In4TeS3 in Pm
functional: PET-MAD-S 1.6+D3(BJ) (machine-learned potential)
elastic Debye temperature θD: 206.1 K

CuIn3La3Pd2 in P31m, trigonal, neutral indium-site vacancy, 27-atom simulation cell
functional: r²SCAN
mean radial displacement of the defect's first coordination shell (positive outward): 0.026 Å
largest host-atom relaxation distance: 0.201 Å

Pd4Se5S3 in R3
functional: GGA-PBEsol
remark: doubtful: the cell and its end members may not have kept one structure
ΔH_mix relative to PdSe2 (Pa-3) and PdS2 (Pa-3): 20.72 meV per atom

Sr2InAs2 in Cmc21
functional: GGA-PBEsol
lowest Γ-point phonon frequency excluding acoustic modes (imaginary reported as negative): 35.91 cm^-1

CoFe12Ni3 in Pm-3m, cubic
functional: EAM (force field)
transverse acoustic velocity vT in polycrystalline form: 2.873 km/s
elastic Debye temperature θD: 422.6 K

Cs2Te3 in Immm, orthorhombic, (100) slab, slab thickness = 4.4 Å
functional: r²SCAN
valence band maximum below the vacuum level: 3.57 eV

AgB2CuSe4 in I-4, tetragonal
functional: WC
remark: doubtful: it includes the strain energy of another functional's geometry
formation energy from the elements: -0.07 eV/atom

Pd3Al in Pm-3m
functional: EAM (force field)
polycrystalline longitudinal elastic wave velocity vl: 4.713 km/s
transverse acoustic velocity vT in polycrystalline form: 2.137 km/s
elastic Debye temperature θD: 289.8 K

ordered LaSi0.875Ge0.125 in Cm, monoclinic
functional: HSE06
DOS within ~0.4 eV of EF: 0.628 states/eV per atom
ΔH_mix relative to LaGe (Cmcm) and LaSi (Cmcm): 2.249 meV per atom

davemaoite (CaO3Si) in Pm-3m, cubic, cerium at the calcium position, 1 in every 8 substituted
functional: LDA
remark: doubtful: the moment doesn't fit the electron count, so bands are partly filled on this k-mesh
computed width of the largest electronic gap close to EF: 3.624 eV
computed energy of the lowest unoccupied state relative to the highest occupied state: 0.000 eV

C2Cr2MnReSc4Si4 in P1, triclinic
functional: GGA-PBEsol
average distance between each Re atom and its closest neighbour: 1.942 Å

HfPt2Se8Ti in C2, monoclinic, ultrathin sheet, thickness of 2 layers
functional: rVV10
z_max − z_min of the atomic positions: 9.413 Å
average layer spacing d_avg: 6.134 Å

KNaMnH6 in F-43m
functional: SevenNet-0 (machine-learned potential)
highest zone-center phonon frequency of the computed cell: 1895 cm^-1

Fe6Ge6Sc in P6/mmm, hexagonal
functional: MACE-MPA-0 (machine-learned potential)
remark: not the ground state
average volume per atom: 13.8 Å³/atom
experimental value: volume 13.66 Å³/atom (diffraction)

GeHf2NiSi in C2/m, monoclinic
functional: r²SCAN
average volume per atom: 15.9 Å³/atom

SnZrBr6 in R-3
functional: r²SCAN
me*: 0.57 m_e